First-principles data

Crystal & Symmetry & System & Functional & Result & experiment \\
\hline
Cs2CuO2 & #72 & - & r2SCAN & crystal density 5.18 g/cc; energy relative to competing phases 130 meV/atom; atomization energy per atom 3.22 eV/atom & - \\
BeP2O6 & #122 & - & HSE06 & theoretical Eg 8.30 eV & - \\
LaCo5Si3 & Cmcm & - & r2SCAN & crystal density 6.86 g/cc & - \\
CuMnO3 & P-1 & - & r2SCAN+rVV10 & total magnetic moment per atom 0.40 μ_B/atom & - \\
Bi3Te3BrCl2 & P31m & - & HSE06 & theoretical lowest direct bandgap 1.83 eV & - \\
Ba3Gd2Sc2O9 & R32 & - & r2SCAN & site magnetic moment (max.) 6.82 Bohr magnetons; saturation magnetization 0.00 T; energy of the lowest non-ferromagnetic order relative to the ferromagnetic state -4 meV per magnetic atom & - \\
LiBaVS4 & #82 & - & PBE & total magnetic moment per atom 0.00 μ_B/atom & - \\
Mn3Se2S4 & #156 & - & r2SCAN+rVV10 & crystal density 4.34 g/cc; energy relative to competing phases 7 meV/atom; atomization energy per atom 3.88 eV/atom; density of states at the Fermi level 0.16 per eV per atom & - \\
KCuZrSe3 & #63 & - & r2SCAN & crystal density 4.90 g/cc; atomization energy per atom 4.33 eV/atom & - \\
KInSe2 & R-3m & no spin & r2SCAN+rVV10 & formation enthalpy -1.06 eV/atom & - \\
sinoite (Si2ON2) & - & - & r2SCAN & crystal density 2.80 g/cc; energy relative to competing phases -26 meV/atom; atomization energy per atom 6.18 eV/atom & density = 2.84 g/cm³ (sinoite) \\
KNiH3 & #194 & - & r2SCAN+rVV10 & formation enthalpy -0.25 eV/atom & - \\
BaPb(CO3)2 & Pmn21 & - & HSE06 & theoretical lowest direct bandgap 5.51 eV & - \\
Gd7Pd3 & #186 & - & PBE & volume per atom 27.8 Å^3/atom & volume = 27.07 Å³/atom (diffraction) \\
LiCrO2 & #227 & - & r2SCAN & site magnetic moment (max.) 2.38 Bohr magnetons; saturation magnetization 0.00 T; energy of the lowest non-ferromagnetic order relative to the ferromagnetic state -63 meV per magnetic atom & LiCrO2 (R-3m): ordered moment = 2.68 μB (for Cr, neutron diffraction) \\
AuInPb & #216 & - & r2SCAN & crystal density 10.97 g/cc; energy relative to competing phases 41 meV/atom; atomization energy per atom 3.04 eV/atom; density of states at the Fermi level 0.38 per eV per atom & - \\